At the HSE level, Co [Fm-3m] (-1% uniaxial strain along [001]) shows a net spin moment of 1.82 Bohr magnetons per atom. Experiment gives unstrained Co (fcc, Fm-3m) a saturation moment per atom of 1.7 μB (approximate value).

According to PET-MAD-S 1.6 (machine-learned potential), Hf2NTi [No. 65] has a lowest zone-center optical phonon frequency (negative if imaginary) of 115.2 cm-1.

At the r²SCAN level, GeHf3O [No. 63] shows a lattice constant a of 3.467 Å, a lattice parameter b of 10.97 Å, a cell length c of 8.412 Å, a density of 12.96 g/cm3, an average nearest-neighbor distance of 2.356 Å and a shortest Ge–neighbor distance in the first coordination shell of 2.693 Å.

According to rev-vdW-DF2, GeSb2Te4 [No. 160] (-1.2% axial strain in the [11-20] direction) has an E_strained − E_unstrained of 0.782 meV/atom and an axial stress under uniaxial loading (tensile positive) of -0.659 GPa.

According to GGA-PBEsol, Cd2Pb4Se3Te3 [No. 8] (under 4.5 GPa pressure) has a volume per atom of 26.7 Å³/atom.

According to r²SCAN, TiTe5 [Cmmm] has an E_form of -0.24 eV/atom.

At the r²SCAN level, CoCrMn14 [No. 123] (under 8 GPa pressure) shows a volume per atom of 10.2 Å³/atom.

At the r²SCAN level, Hf2Ni3Si4 [No. 164] (in the Ti2Ni3Si4 lattice) shows an average nearest-neighbor distance of 2.282 Å and a mean distance d_avg of the 3 nearest atoms from the Hf site of 2.450 Å.

At the DFT-LDA level, kesterite Cu2ZnGeS4 [I-4] (-1% uniaxial strain along [110]) shows an E_strained − E_unstrained of 0.640 meV/atom and an axial stress under uniaxial loading (tensile positive) of -1.076 GPa.

At the SevenNet-l3i5 (machine-learned potential) level, Rh7Ti [No. 225] ((110) plane strained biaxially by -1%) shows an E_strained − E_unstrained of 3.794 meV/atom and an average in-plane stress (tensile positive) of -4.287 GPa.

At the PET-OMat-S (machine-learned potential) level, Cu2Nb [No. 71] (remark: doubtful: it relaxed to a cell whose proportions differ from the given one's by over 8%) shows a compression modulus of 160 GPa.

At the r2SCAN+D3(BJ) level, As3Cl3S2Se [No. 1] (P1-ordered, unlike-pair fraction 33%) shows a configurational energy (R3 ordering taken as zero) of 56.20 meV/atom.

At the GFN1-xTB (tight binding) level, SSeW [No. 6] (uniaxial [001] strain of +2.25%, laterally clamped) (remark: doubtful: it relaxed to a cell whose proportions differ from the given one's by over 8%) shows a harmonic average of the effective mass of holes over crystal directions of 1.111 m_0, an E_strained − E_unstrained of 2.015 meV/atom and an axial stress under uniaxial loading (tensile positive) of 1.496 GPa.

At the HSE06+D3(BJ) level, As3SSbTe5 [No. 160] shows a calculated lowest direct band-gap energy E_dir of 0.271 eV.

According to N12, MoO5P [No. 15] has a maximum atom-resolved spin moment of 0.840 Bohr magnetons.

According to r²SCAN, Mn3O4Sr [No. 123] (in the SrCu3O4 lattice) (remark: doubtful) has a spin polarisation near the Fermi level of -23.68 %.

At the MACE-MPA-0 (machine-learned potential) level, Pb2S5Sn2Zn [No. 160] (remark: doubtful: it relaxed to a cell whose proportions differ from the given one's by over 8%; without LO-TO splitting) shows a maximum zone-center phonon frequency (no LO-TO splitting) of 256 cm-1.

According to r²SCAN, PPd2 [No. 36] has a volume per atom of 14.7 Å³/atom.

According to rVV10, C2H8CdI2N4Te2 [P21/c] (remark: without LO-TO splitting) has a maximum zone-center phonon frequency (no LO-TO splitting) of 3483 cm-1.

According to rSCAN, CdCoCsH6 [No. 149] (under 6 GPa pressure) has an effective mass of electrons of 1.11 m_0.

According to r²SCAN, Nb4Rh5V [No. 123] has an E_form of -0.45 eV/atom.

According to GGA-PBEsol, Heusler Co2MnSi [No. 225] has a volume per atom of 10.7 Å³/atom. In experiments on it, the volume is 11.09 Å³/atom (diffraction).

At the GW (G0W0@PBE) level, O4SiTi [No. 65] shows a calculated lowest direct band-gap energy E_dir of 2.871 eV.

At the GGA-PBEsol level, AsBi2Ru6SbTi4 [No. 8] shows a volume per atom of 16.6 Å³/atom.

According to GGA-PBEsol, AsIn3S3 [No. 11] has a volume per atom of 22.8 Å³/atom.

According to PBEsol+SOC, CoPt3 [No. 221] ((110) plane strained biaxially by +2%) has a calculated bandgap of 0.00 eV.

At the EAM (force field) level, Co5NiPd4 [No. 156] (remark: without LO-TO splitting) shows a maximum zone-center phonon frequency (no LO-TO splitting) of 291 cm-1.

At the DFT-LDA level, S2Se2TiW [No. 187] ((0001) plane strained biaxially by +2.4%) (remark: doubtful: the average over energy may be far from the value at the Fermi level itself, and can even change the other way) shows a density of electronic states g(E) within roughly 0.2 eV on either side of the Fermi level of 0.468 states/eV per atom.

At the r²SCAN level, AlCu2Sr2 [No. 166] ((0001) plane strained biaxially by -1.2%) (remark: doubtful) shows an E_strained − E_unstrained of 3.361 meV/atom.

According to GGA-PBEsol, Co2Cu7 [No. 162] has a net spin moment of 0.32 Bohr magnetons per atom.

At the LDA (VWN) level, Al4Cr3Fe [No. 123] (remark: not the ground state) shows a density of electronic states g(E) within roughly 0.2 eV on either side of the Fermi level of 0.917 states/eV per atom, a spin polarisation near the Fermi level of -14.31 % and a maximum atom-resolved spin moment of 2.379 Bohr magnetons.

According to DD-r2SCANH, Ge2O8TiZr [No. 82] (+2.4% biaxial strain in (001), no Poisson relaxation) has a calculated bandgap of 4.46 eV.